Simulation summary

Compound  Symmetry  Case  Method  Remark  Result  observed
GaAlSb₂  No. 160  (0001) in-plane biaxial strain of +2.4%  WC  -  computed band gap 0.0 eV  -
manganese telluride  No. 36  -  PBE0-1/3  -  volume 33 Å³/atom  MnTe (P63/mmc): volume 26.62 Å³/atom (diffraction)
MnCoSi₄  No. 123  cell parameters taken from MnOsSi₄  DFT-HSE06  without LO-TO splitting  highest zone-center phonon 484 cm-1  -
Ba2NF  R-3m  at 8 GPa  DFT-PBEsol  doubtful  static dielectric constant 88  -
TiNb₃C₂N₂  No. 123  -  DFT-r2SCAN  -  formation energy -1.1 eV/atom  -
Ni₂PdSn  No. 123  -  SOGGA11  -  volume 15 Å³/atom  -
GaAl₃P₃Sb  No. 25  -  PET-OMAD-S (machine-learned potential)  -  lowest optical phonon at the zone centre (negative if imaginary) 65.23 cm⁻¹  -
Mg₃ZnO₄  No. 187  +1% uniaxial deformation along [11-20]  DFT-HSE06  -  computed band gap 4.1 eV  -